{"compound": "CuSn3O4", "space_group": "P4mm", "method": "PBE+D3(BJ)", "atomic volume [Å^3/atom]": 16.4}
{"compound": "Hf4ZrN5", "space_group": "R-3m, no. 166", "system": "-0.5% (0001) biaxial strain", "method": "PBE", "atomic volume [Å^3/atom]": 11.7}
{"compound": "hcp aluminium", "space_group": "P63/mmc, no. 194", "method": "PBE", "atomic volume [Å^3/atom]": 16.6, "measured": "Al (Fm-3m): volume 16.41 Å³/atom (diffraction)"}
{"compound": "CdHgSe2", "space_group": "Pmn21, no. 31", "method": "PBEsol", "atomic volume [Å^3/atom]": 28.7}